First-principles data

crystal  space group  system  experiment  functional  remark  result
CaHfPd10  P6/mmm  -  -  LDA  doubtful: it includes the strain energy of another functional's geometry  formation energy -0.28 eV atom⁻¹
Sc5C3N  P63mc  -  -  PET-OMat-S (machine-learned potential)  -  V/N 15.7 Å³ per atom
KNaZn2F6  Fm-3m  -  -  HSE03  -  calculated minimum vertical band gap 5.519 eV
La3Mg  Pm-3m  -  -  r²SCAN  -  bulk modulus K 30 GPa
delta′-NbN  -  biaxially strained by +0.5% in the (0001) plane  -  PBEsol  without LO-TO splitting  ω_max(Γ) 657 cm^-1
GaAl2N3  P3m1  +2% uniaxial strain along [0001]  -  SevenNet-0 (machine-learned potential)  -  V/N 11.1 Å³ per atom
ZrNi6Si6  P6/mmm  -  -  BLYP  -  V/N 13.1 Å³ per atom
Cs2Sn2Cl3Br3  Pmm2  biaxially strained by -1.2% in the (001) plane  unstrained CsSnCl1.5Br1.5 (alloy, Pm-3m): band gap = 2.26 eV (diffuse reflectance)  HSE06  -  calculated minimum vertical band gap 1.243 eV